formula	symmetry	system	functional	remark	result	observed
TiTaCo6	P4/mmm	+2.25% shear strain between [110] and [001]	EAM (force field)	-	strain energy Es 1.955 meV/atom; shear component of the stress tensor 2.230 GPa	-
La2YAlO6	Pm, #6	-	SevenNet-l3i5 (machine-learned potential)	-	compression modulus 78 GPa	-
Pb3SnTe4	P4/mmm, #123	-2.4% (001) biaxial strain	PBE	doubtful: the gap is so narrow that the bands may be inverted	CBM effective mass 0.12 m_e	-
PbSiCSn	P3m1, #156	-	r2SCAN	-	V/N 22.3 Å3/atom	-
InAlPAs	P-4m2, #115	-	PBE	-	ΔEf -0.38 eV atom⁻¹	-
LiAg2MnO3	P42/mnm, #136	-	r2SCAN	-	magnetic moment 0.00 Bohr magnetons per atom	-
Mg3Hg3Zn2Se8	Cmm2	-	r2SCAN	-	V/N 26.5 Å3/atom	-
Sb2FeGaO6	R3	-1.5% biaxial strain in the (0001) plane	PBE	-	V/N 13.0 Å3/atom	-
PtAu	R-3m	-	PBE	-	DOS within ~0.4 eV of EF 0.628 states/eV per atom	-
rhombohedral rubidium germanium iodide	R3m, #160	+1.5% (10-10) biaxial strain	vdW-DF-cx	doubtful: the k-mesh, or the interpolation on it, may be too coarse	computed lowest direct bandgap 0.624 eV	-
hafnium oxysulfide	P213, #198	-	PBE	-	V/N 15.5 Å3/atom	-
Sn2Ge3SiN8	C2/m, #12	ε_[100] = +1.6%, uniaxial	PBEsol	-	cell parameter a 10.46 angstrom; b-axis lattice constant 5.974 angstrom; c lattice constant 5.961 angstrom; density ρ 6.508 g/cm^3; nearest-neighbor distance averaged over all atoms 1.954 angstrom; shortest Si–X distance (X in the first shell) 1.954 angstrom	-
B2 NiGa	Pm-3m, #221	-	MACE-MPA-0 (machine-learned potential)	without LO-TO splitting	ω_max(Γ) 194 1/cm	-
LiCrAsCl	P3m1, #156	-	PBEsol+U	-	magnetic moment 0.80 Bohr magnetons per atom	-
Li4SrSe2Br2	P4/mmm, #123	ε_[110] = +1.5%, uniaxial	PBE	-	harmonic mean of the directional hole effective masses 0.859 m_e; strain energy Es 0.651 meV/atom; uniaxial stress (tension positive) 0.572 GPa	-
Nb3Hf2C2N3	Imm2	-	MACE-MPA-0 (machine-learned potential)	-	ΔEf -1.11 eV atom⁻¹	-
In2Al2SbPAs2	P1, #1	P1 ordering, 67% unlike pairs	LDA	-	harmonic mean of the directional hole effective masses 0.391 m_e	-
ordered W0.5Mo0.5Te2	P-6m2, #187	at p = 4.5 GPa	rev-vdW-DF2	-	ΔV/V0 -8.134 %	-
MoWO6	P4mm	+1.5% biaxial strain in the (001) plane	r2SCAN	-	computed VBM–CBM gap 0.44 eV	-
β-silicon nitride	-	ε_[0001] = -1%, uniaxial	r2SCAN	-	computed VBM–CBM gap 5.16 eV	unstrained Si3N4 (amorphous): band gap 5.0 eV (stoichiometric)
Cd2FeO6	-	atomically thin sheet	PBE	doubtful: the run may have ended in a false, metastable or unconverged electronic or spin state	DOS within ~0.2 eV of EF 1.113 states/eV per atom; spin polarization P close to the Fermi level 4.87 %; largest local magnetic moment (spin contribution) 2.260 μ_B	-
V4HCl	P-1, #2	-	r2SCAN	-	DOS within ~0.2 eV of EF 0.659 states/eV per atom	-
orthorhombic strontium hafnate	Pnma, #62	-	PBE	-	total-energy difference E − E_I4/mcm -5.93 meV/atom	-
PbSrTi2O6	P4/mmm, #123	-	r2SCAN	doubtful	CBM effective mass 0.66 m_e	-
TlGa2P3	I-4m2, #119	-	PET-OMat-S (machine-learned potential)	-	V/N 23.2 Å3/atom	-
zinc-blende aluminum nitride	-	-	PBE	-	static εr 8.6	AlN (F-43m): static permittivity 8.07 (film, from the ellipsometric dielectric function)
Nb3W3Zn4	Amm2, #38	under biaxial strain of -3.6% in the (010) plane, other dimensions fixed	PBE	-	nearest-neighbor distance averaged over all atoms 2.443 angstrom; shortest Nb–X distance (X in the first shell) 2.482 angstrom; longest Nb–X distance (X = first-shell neighbor) 2.928 angstrom	-
Au3Ag2In2Sn2	Imm2, #44	-	SevenNet-0 (machine-learned potential)	without LO-TO splitting	ω_max(Γ) 136 1/cm	-
rhombohedral perovskite lanthanum gallate	-	-1.5% (0001) biaxial strain	PET-OMAD-S (machine-learned potential)	without LO-TO splitting	ω_max(Γ) 696 1/cm	-
VNb2TaO8	P2/m, #10	-0.5% (100) biaxial strain	PBEsol	-	DOS within ~0.4 eV of EF 0.452 states/eV per atom; spin polarization P close to the Fermi level 32.78 %; largest local magnetic moment (spin contribution) 1.717 μ_B; strain energy Es 0.364 meV/atom; average in-plane stress (σxx + σyy)/2 (tensile > 0) -1.093 GPa	-
ordered Hf0.5Ti0.5I4	C2, #5	-	MACE-MPA-0+D3(BJ) (machine-learned potential)	-	shear modulus (VRH average) 6.52 GPa; VRH-averaged elastic modulus E 16.19 GPa; Poisson's ratio (Hill) 0.241	-
Mo3IrPt2Si3	P3m1, #156	-	PET-OMat-S (machine-learned potential)	-	elastic stiffness c11 247.2 GPa; elastic stiffness c12 181.8 GPa; elastic stiffness c13 144.0 GPa; elastic stiffness c33 284.8 GPa; elastic stiffness c44 -0.88 GPa	-